| Crystal | Symmetry | System | expt. | Functional | Remark | Result |
|---|---|---|---|---|---|---|
| MoOS | F-43m, cubic | shear strain of +1.8% between the [001] and [110] directions | - | PBE0@PBE | - | largest local spin magnetic moment μ_spin 1.700 μ_B |
| MnTi2SnO6 | R3, rhombohedral | - | - | DFT (LDA) | - | largest local spin magnetic moment μ_spin 4.686 μ_B |
| ferberite (FeWO4) | P2/c, monoclinic | AFM, alternating (001) planes | FeWO4 (P2/c): ordered moment 4.75 μB (for Fe, 30 K, neutron powder diffraction) | DFT-PBEsol | - | largest local spin magnetic moment μ_spin 3.322 μ_B |
| NiCl2 | P-3m1, trigonal | - | NiCl2 (R-3m): ordered moment 2.11 μB (for Ni) | DFT (LDA) | - | largest local spin magnetic moment μ_spin 1.389 μ_B |
| LiFe3Co2O8 | R3m, rhombohedral | - | - | PBE+U | - | largest local spin magnetic moment μ_spin 4.220 μ_B |
| YMn7O12 | Im-3 | - | - | PBE+U | - | largest local spin magnetic moment μ_spin 4.070 μ_B |
| ordered MnS0.5Se0.5 | R-3m, rhombohedral | - | - | DFT-PBEsol | - | largest local spin magnetic moment μ_spin 4.016 μ_B |
| PbMnTi2O6 | P4/mmm, tetragonal | - | - | DFT-PBE | - | largest local spin magnetic moment μ_spin 4.881 μ_B |
| cubic KMnF3 | - | - | ordered moment 5.1 μB (perovskite, for Mn, neutron diffraction) | DFT (LDA) | not the ground state | largest local spin magnetic moment μ_spin 4.890 μ_B |
| EuNi2As2 | I4/mmm, tetragonal | - | - | SCAN | - | largest local spin magnetic moment μ_spin 6.549 μ_B |
| Mg2Cr3FeO8 | C2/m, monoclinic | - | - | PBE+U | - | largest local spin magnetic moment μ_spin 4.300 μ_B |
| VTaO4 | P-4m2, tetragonal | pressure: 4.5 GPa | - | hybrid DFT (HSE06) | - | largest local spin magnetic moment μ_spin 1.876 μ_B |
| Li2Mn2Nb2O9 | C2/c | - | - | DFT (r2SCAN) | - | largest local spin magnetic moment μ_spin 3.730 μ_B |
| Cr3CuN | P-4m2, tetragonal | in the unit cell of Cr3AgN | - | HSE03 | - | largest local spin magnetic moment μ_spin 2.709 μ_B |
| Nb2VNi9 | P63mc | - | - | DFT-PBE | - | largest local spin magnetic moment μ_spin 1.580 μ_B |
| Fe2S2O9 | Fdd2 | - | - | DFT (r2SCAN) | - | largest local spin magnetic moment μ_spin 3.090 μ_B |
| ScBi2FeO6 | R3 | - | - | DFT-PBE | - | largest local spin magnetic moment μ_spin 4.147 μ_B |
| Sr2TiMnO6 | P4/mmm | at 4 GPa | - | hybrid DFT (HSE06) | not the ground state | largest local spin magnetic moment μ_spin 2.756 μ_B |
| Sr2TiMoO6 | I4/m, tetragonal | +2% biaxial strain parallel to (110) | - | hybrid DFT (HSE06) | - | largest local spin magnetic moment μ_spin 0.905 μ_B |
| Mg3FeSi2O8 | Pmc21, orthorhombic | +2% (001) biaxial strain, out-of-plane dimension fixed | - | DFT (r2SCAN) | - | largest local spin magnetic moment μ_spin 3.666 μ_B; E(ε) − E(0) 8.494 meV per atom; mean in-plane stress (negative in compression) 6.702 GPa |
| Li4Mn5Ni3O16 | Cm, monoclinic | - | - | DFT (r2SCAN) | - | largest local spin magnetic moment μ_spin 3.090 μ_B |
| CaMnF4 | I4/mcm, tetragonal | - | - | r²SCANh | - | largest local spin magnetic moment μ_spin 4.246 μ_B |
| cubic perovskite KNiF3 | Pm-3m, cubic | uniaxial [110] strain of -2.4% | unstrained KNiF3 (cubic, Pm-3m): ordered moment 2.2 μB (for Ni, 4.2 K) | PBEsol+U | - | largest local spin magnetic moment μ_spin 1.801 μ_B |
| CdMnTe2 | Cm, monoclinic | - | - | HSEsol | - | largest local spin magnetic moment μ_spin 4.422 μ_B |